Computed values

Within GFN1-xTB (tight binding), zinc-blende Si0.5Ge0.5 (-1.5% biaxial strain in the (001) plane) (remark: without LO-TO splitting) is found to have a highest phonon wavenumber at q = 0 (without LO–TO splitting) of 343 cm⁻¹. Experimentally, Si0.5Ge0.5 (diamond-type random alloy, Fd-3m) has a highest zone-centre phonon of 490 cm⁻¹ (film, 300 K, Raman scattering).
Mn3Pt (Pm-3m) was studied in DFT-PBEsol (remark: not the ground state), where its stiffness matrix element C12 equals 204.1 GPa, its stiffness matrix element C44 equals 249.1 GPa, its maximum spin magnetic moment on a single atom equals 0.567 μB, its Poisson's ratio from the Hill-averaged bulk and shear moduli equals 0.229, its polycrystalline longitudinal sound velocity equals 6.541 km s⁻¹ and its transverse elastic wave velocity in the polycrystal equals 3.878 km s⁻¹. In the lab, it shows an ordered moment of 3 μB (for Mn, give or take 0.3, at 77 K, by neutron diffraction, on a powder).
Within PET-OMat-S (machine-learned potential), Ba2SbVO6 (P4/mmm) (remark: without LO-TO splitting) is found to have a highest phonon wavenumber at q = 0 (without LO–TO splitting) of 580 cm⁻¹.
Within DFT-PBEsol, ScLuO3 (R32) (remark: doubtful) is found to have a hole conductivity effective mass (directional harmonic mean) of 1.714 m₀.
LaYO3 (P3m1) was studied in DFT-HSE06, where its calculated band gap equals 5.6 eV.
Within PET-OMat-S (machine-learned potential), NbFeSb (F-43m) is found to have a mean atomic volume of 18 Å3/atom.
RbIn3Se2 (P-3m1) (on the lattice of RbAu3Se2) was studied in DFT-PBEsol (remark: without LO-TO splitting), where its highest phonon wavenumber at q = 0 (without LO–TO splitting) equals 168 cm⁻¹.
Ti6AlSiC4 (P-6m2) (-2.25% biaxial strain in the (0001) plane, other dimensions held) was studied in DFT-PBEsol, where its density of states within about 0.4 eV of the Fermi energy equals 0.313 states/eV per atom and its average in-plane stress (tensile positive) equals -11.48 GPa.
Al3PAsSb (Imm2) was studied in GW (G₀W₀@PBE), where its calculated band gap equals 1.8 eV.
ordered Ta0.2Nb0.8N (R-3m) (at 12 GPa) was studied in AM05, where its calculated band gap equals 0.0 eV.
Within DFT-r2SCAN, beta-GaN (+3% biaxial strain in the (110) plane, other dimensions held) is found to have a ⟨dNN⟩ of 1.976 Å, a minimum first-shell distance around N of 1.976 Å and a longest N bond length in the first coordination shell of 1.998 Å.
Within DFT-PBEsol, AgLiBeS2 (I-4m2) is found to have a mean atomic volume of 15 Å3/atom.
Bi2Te3 (R-3m) was studied in revPBE, where its calculated lowest direct band-gap energy E_dir equals 0.301 eV. Measurements on Bi2Te3 (R-3m) find a smallest direct gap of 0.18 eV.
Within MACE-MPA-0 (machine-learned potential), KLaHfO4 (P4/nmm) is found to have a stiffness matrix element C44 of 29.92 GPa, a Poisson's ratio from the Hill-averaged bulk and shear moduli of 0.284, a polycrystalline longitudinal sound velocity of 4.585 km s⁻¹, a transverse elastic wave velocity in the polycrystal of 2.517 km s⁻¹ and a Debye temperature ΘD from the average sound velocity of 330.4 K.
AlMo (Cmmm) (on the lattice of TiMo) was studied in DFT-PBEsol, where its average Fermi velocity equals 5.117 10⁵ m/s.
Within PBE+D3, MgLu2S4 thiospinel (started as Fd-3m) (remark: doubtful: it includes the strain energy of another functional's geometry) is found to have a formation energy per atom of -2.0 eV atom⁻¹.
Within HSE06@PBE, cubic BaF2 (Fm-3m) (-1% biaxial strain in the (110) plane) is found to have a calculated lowest direct band-gap energy E_dir of 8.764 eV. Measurements on unstrained BaF2 (fluorite, Fm-3m) find a smallest direct gap of 11.0 eV (single crystal, Γ15-Γ1 interband transition, above exciton peak, reflection spectra).
Within PBE+D3, InGaS2 (P-6m2) is found to have a mean atomic volume of 25 Å3/atom.
Mo2SeTe3 (Pm) (+2% biaxial strain in the (001) plane) was studied in DFT (LDA), where its density of states within about 0.4 eV of the Fermi energy equals 0.386 states/eV per atom, its E_strained − E_unstrained equals 9.611 meV/atom and its average in-plane stress (tensile positive) equals 3.123 GPa.
Nb2CuAl (Pmmm) was studied in WC, where its formation energy per atom equals -0.1 eV atom⁻¹.
Within RPBE, BaPbO2S (P4/mmm) (at 1.5 GPa) (remark: doubtful) is found to have a density of states within about 0.2 eV of the Fermi energy of 0.263 states/eV per atom.
CsCl-type RuAl (-1.6% uniaxial strain along [001]) was studied in r²SCAN+rVV10, where its calculated band gap equals 0.0 eV. When unstrained RuAl (Pm-3m) is measured, the band gap is 0 eV (metallic, no gap).
Within optB88-vdW, Li2ZnSnS4 (I-4) (remark: doubtful: it includes the strain energy of another functional's geometry) is found to have a formation energy per atom of -1.1 eV atom⁻¹.
Ce2MnN2Cl2 (I4/mmm) was studied in MACE-MPA-0 (machine-learned potential), where its bulk modulus K equals 63 GPa.